HSE06 predicts that lithium trihydrogen selenite (Pc) has a calculated band gap of 6.0 eV. In experiments on Li(H2SeO3)(HSeO3) (Pc), the optical gap is 4.9 eV (single crystal, 298 K, approximate value, optical absorption edge). QSGW predicts that cubic perovskite CsCaCl3 (Pm-3m) (on the r2SCAN+rVV10 structure) has a calculated band gap of 9.8 eV. r2SCAN0 gives antimony telluride iodide (C2/m) (on the r2SCAN+rVV10 structure) a calculated band gap of 1.9 eV. In experiments on SbTeI (phase not stated), the optical gap is 1.28 eV (in the basal plane, E perpendicular to c). LDA gives strontium metagermanate (Pm-3m) a calculated band gap of 0.6 eV. Experimentally, it has a band gap of 2.7 eV (cubic perovskite).